DFT results

Task: estimate the WC result for YAlS$_3$ [Imma].
Answer: conduction-band effective mass 0.78 m_0

Q: What does r²SCAN give for LaGa$_2$ [P6/mmm] (remark: without LO-TO splitting)?
A: The maximum zone-center phonon frequency (no LO-TO splitting) is 246 cm⁻¹.

Task: estimate the LDA result for wurtzite CuCl [P63mc].
Answer: lowest Γ-point phonon frequency excluding acoustic modes (imaginary reported as negative) 29.70 cm⁻¹

Q: What does PBEsol give for IrCu [R$\bar{3}$m]?
A: The formation energy from the elements is 0.11 eV per atom.

Task: estimate the PET-OMat-S (machine-learned potential) result for Ni3Pt2Mn [P4/mmm].
Answer: Hill-averaged shear modulus G$_H$ 75.07 GPa, polycrystalline Young's modulus (Hill) 198.4 GPa, elastic stiffness constant C$_{11}$ 313.0 GPa, elastic stiffness constant C$_{12}$ 116.8 GPa, elastic stiffness constant C$_{13}$ 152.8 GPa and elastic stiffness constant C$_{33}$ 211.3 GPa

Task: estimate the WC result for GeSi2O6 [C222] (remark: doubtful: it includes the strain energy of another functional's geometry).
Answer: formation energy from the elements -2.34 eV per atom

Q: What does PBEsol give for Sc$_4$Al$_3$N$_7$ [R$\bar{3}$m] (ordered R$\bar{3}$m structure with 14% unlike-atom pairs)?
A: The total energy minus that of the R$\bar{3}$m configuration in which 29% of pairs are unlike is 1.544 meV/atom.

Q: What does PBE give for Zr$_2$Cr$_6$Fe$_{11}$ [R$\bar{3}$m]?
A: The highest spin magnetic moment among all atomic sites is 1.930 Bohr magnetons.

Task: estimate the MACE-MPA-0 (machine-learned potential) result for ordered SrZr$_{0.5}$Ti$_{0.5}$O$_3$ [I4/m].
Answer: E − E(Pmm2) -20.81 meV/atom

Task: estimate the PBE result for InFe2GaO6 [P-3m1] (-0.75% biaxial strain in the (10-10) plane) (remark: doubtful).
Answer: electronic DOS in a window of about ±0.2 eV centered on the Fermi energy 0.657 states/eV per atom, spin polarization near the Fermi level -78.07 % and total energy per atom referenced to zero strain -4.317 meV/atom

Q: What does MACE-MPA-0 (machine-learned potential) give for cubic GeSe (-1.5% biaxial strain parallel to (001))?
A: The total energy per atom referenced to zero strain is 5.655 meV/atom and the average of the two in-plane principal stresses (tension taken as positive) is -2.748 GPa.

Q: What does PBEsol give for InGaAlSb$_3$ [Imm2] (-1% biaxial strain parallel to (100))?
A: The a-axis lattice constant is 4.460 Å, the unit-cell edge length b is 4.392 Å, the c-axis lattice parameter is 18.59 Å, the ρ is 5.260 g/cc, the average nearest-neighbour interatomic distance is 2.678 Å and the shortest Al nearest-neighbour distance is 2.658 Å.

Q: What does r²SCAN give for Ga2PAs [P3m1] (on the lattice of In2PAs)?
A: The average nearest-neighbour interatomic distance is 2.569 Å and the mean distance between the gallium site and the 4 closest atoms is 2.601 Å.

Q: What does PET-OMat-S (machine-learned potential) give for Cu$_2$Cd$_2$N [P4/mmm]?
A: The compression modulus is 68 GPa.

Q: What does optB86b-vdW give for Pb$_2$CdSn$_3$Te$_6$ [P4/mmm]?
A: The average volume per atom is 32.2 A^3/atom.

Q: What does PBE give for ordered Mg$_{0.5}$Zn$_{0.5}$WO$_3$ [R3]?
A: The electronic DOS in a window of about ±0.2 eV centered on the Fermi energy is 0.512 states/eV per atom.

Task: estimate the MACE-MPA-0 (machine-learned potential) result for Sr$_2$AgGaO$_4$ [P4/mmm] (remark: without LO-TO splitting).
Answer: maximum zone-center phonon frequency (no LO-TO splitting) 639 cm⁻¹

Task: estimate the r²SCAN result for PdAuSn8 [C222] (remark: doubtful: it includes the strain energy of another functional's geometry).
Answer: formation energy from the elements -0.06 eV per atom

Q: What does PBE give for an ultrathin sheet of ordered Hf$_{0.5}$Ti$_{0.5}$SeTe (biaxially strained in plane by +2%)?
A: The total energy per atom referenced to zero strain is 5.758 meV/atom and the avg. in-plane σ$_{2D}$ (tension > 0) is 1.178 N/m.

Task: estimate the MACE-MPA-0 (machine-learned potential) result for Pb$_2$CdSe$_3$ [P$\bar{3}$m1].
Answer: formation energy from the elements -0.54 eV per atom

Q: What does PW91 give for an ultrathin sheet of PbO?
A: The calculated band gap is 2.50 eV.

Q: What does LDA give for NbRu$_2$Ag [Fm$\bar{3}$m]?
A: The lowest Γ-point phonon frequency excluding acoustic modes (imaginary reported as negative) is 157.1 cm⁻¹.

Task: estimate the PBE result for Zn$_2$HfSiO$_6$ [R3].
Answer: conduction-band effective mass 0.35 m_0

Task: estimate the rev-vdW-DF2 result for ZrMo3S8 [Pmm2] (remark: doubtful: the average over energy may be far from the value at the Fermi level itself, and can even change the other way).
Answer: electronic DOS in a window of about ±0.4 eV centered on the Fermi energy 0.305 states/eV per atom

Task: estimate the PBEsol result for ordered Ge$_{0.875}$Si$_{0.125}$ [Cm].
Answer: a-axis lattice constant 14.80 Å, unit-cell edge length b 3.972 Å, c-axis lattice parameter 6.878 Å, ρ 4.974 g/cc, average nearest-neighbour interatomic distance 2.426 Å and ∠(a, c) of the conventional cell 117.7 degrees

Task: estimate the PBEsol result for Hf$_2$ZrSiO$_8$ [Amm2] (using the Hf$_2$ZrTiO$_8$ cell parameters).
Answer: hole conductivity effective mass (directional harmonic mean) 2.635 m_0

Q: What does PBE+U give for BaMn$_2$O$_4$ [Cmcm]?
A: The magnetization M is 1.14 μ_B/atom.

Task: estimate the PBE result for Ba$_2$CuO$_2$Cl [R$\bar{3}$m] (+1% biaxial strain parallel to (0001)).
Answer: calculated band gap 2.30 eV

Task: estimate the rev-vdW-DF2 result for ordered W$_{0.5}$Mo$_{0.5}$Se$_{0.25}$Te$_{1.75}$ [P3m1] (+2% biaxial strain parallel to (0001)).
Answer: average of the two in-plane principal stresses (tension taken as positive) 2.961 GPa

Measurements on Mg2Ni (hexagonal, P6222) find a density of 3.43 g/cm³ (calculated from unit cell).
Task: estimate the PBE result for Mg2Ni [Fm-3m].
Answer: ρ 3.080 g/cc, average nearest-neighbour interatomic distance 2.658 Å, a-axis lattice constant 6.139 Å and shortest Ni–X distance (X any atom) 2.658 Å

Task: estimate the MACE-MPA-0 (machine-learned potential) result for Ti$_7$Ru$_3$Al$_4$ [P4mm].
Answer: average volume per atom 15.7 A^3/atom

In the lab, unstrained InAs (F-43m) shows a volume of 27.79 Å³/atom (diffraction).
Q: What does PBEsol give for wurtzite InAs [P63mc] (+1% biaxial strain in the (0001) plane)?
A: The average volume per atom is 28.6 A^3/atom.